DFT results

Within DFT (PBEsol), tetragonal ZrO2 (No. 137) (remark: without LO-TO splitting) is found to have a highest phonon wavenumber at q = 0 (without LO–TO splitting) of 642 cm⁻¹. Measurements on ZrO2 (P42/nmc) find a highest zone-centre phonon of 648 cm⁻¹ (tetragonal, powder, Raman spectroscopy).
monoclinic ZnGe3O7 (No. 5) was studied in HSE06@PBE, where its theoretical energy gap equals 4.21 eV.
layered LiRhO2 was studied in HSE03, where its theoretical smallest direct gap equals 3.154 eV.
Within DFT (PBE), monoclinic PbSO3 (No. 11) (+2.25% biaxial strain in the (010) plane) is found to have a theoretical smallest direct gap of 3.263 eV.